## rubidium rhodium hydride Rb3RhH6 [P-3m1]
HSE06 results
theoretical energy gap: 3.25 eV

## InAlTe2 [Pmn21]
HSE06 results
theoretical energy gap: 1.37 eV

## tellurium dioxide [P212121]
r²SCAN+rVV10 results
theoretical energy gap: 3.48 eV
measured: TeO2 (amorphous): optical gap = 3.44 eV

## copper niobium chloride CuNbCl6 [R-3]
HSE06 results
theoretical energy gap: 1.67 eV

## potassium tetrafluoropalladate(II) [C2/m]
HSE06 results
theoretical energy gap: 4.36 eV

## cerium zirconium nitride CeZr2N4 [R-3m]
r²SCAN results
theoretical energy gap: 1.19 eV

## RbHf2AsS3 [Cm]
HSE06 results
theoretical energy gap: 0.78 eV

## lithium thiophosphate [R3m]
r²SCAN results
theoretical energy gap: 2.33 eV

## sodium lanthanum selenide NaLaSe2 [R-3m]
DD-RSH-CAM with spin-orbit coupling results
theoretical energy gap: 3.27 eV

## 2H-LiNbS2 [P63/mmc]
r²SCAN+D3 results
theoretical energy gap: 0.82 eV

## Hg3Ge3Si5O17 [C2]
HSE06 results
theoretical energy gap: 1.95 eV

## antimony tribromide [P31c]
HSE06 results
theoretical energy gap: 3.24 eV

## BaTaO3F [Cmc21]
HSE06 results
theoretical energy gap: 5.28 eV

## SrNi2Ge2 [I4/mmm]
PBEsol results
theoretical energy gap: 0.00 eV
measured: band gap = 0 eV (ThCr2Si2 type, a metal, no gap)

## strontium bismuth sulfide SrBi2S4 [R-3m]
r²SCAN+rVV10 results
theoretical energy gap: 1.39 eV

## rubidium mercury telluride Rb2HgTe2 [Cmc21]
r²SCAN+rVV10 results
theoretical energy gap: 0.64 eV

## bismuth scandium indium oxide Bi2ScInO6 [R3]
G0W0 with spin-orbit coupling results
theoretical energy gap: 4.03 eV

## Hg2O12S3Zn2 [C2/c]
DD-r²SCANH with spin-orbit coupling results
theoretical energy gap: 5.39 eV

## Zr-Cu-Sn compound ZrCu4Sn [F-43m]
PBE results
theoretical energy gap: 0.00 eV

## strontium gallium niobium oxide Sr2GaNbO6 [I4/m]
HSE06 results
theoretical energy gap: 4.96 eV
measured: band gap = 3.8 eV (powder, diffuse reflectance)

## calcium titanate [P4/mbm]
r²SCAN results
theoretical energy gap: 2.35 eV
measured: CaTiO3 (orthorhombic perovskite, Pnma): band gap = 3.46 eV

## AlLiS6Si2 [Fdd2]
HSE06 results
theoretical energy gap: 4.13 eV

## Ge2MgO8Sr3 [C2/c], start: r²SCAN
GW (G0W0@r²SCAN) results
theoretical energy gap: 6.72 eV

## NaAgF4 [C2/m]
HSE06 results
theoretical energy gap: 3.54 eV

## P2S6Sn [R3]
HSE06 results
theoretical energy gap: 2.15 eV
measured: band gap = 2.3 eV (layered rhombohedral R3, single crystal, UV-Vis-NIR transmission)

## IrSi3 [P63/mmc]
r²SCAN results
theoretical energy gap: 0.00 eV
measured: IrSi3 (hexagonal, P63mc): band gap = 0 eV (a metal, no gap)

## AlKO6Si2 [C2]
r²SCAN results
theoretical energy gap: 5.52 eV

## RbTaOCl4 [P4]
r²SCANh results
theoretical energy gap: 4.18 eV

## C2CsLuO6 [P-4m2]
HSE06 results
theoretical energy gap: 6.76 eV

## ClPS [Cmce]
HSE06 results
theoretical energy gap: 3.17 eV

## YPt2Al2 [I4/mmm]
r²SCAN results
theoretical energy gap: 0.00 eV

## samarium zirconium fluoride SmZr2F11 [Ibam]
r²SCAN results
remark: 4f levels left out
theoretical energy gap: 6.69 eV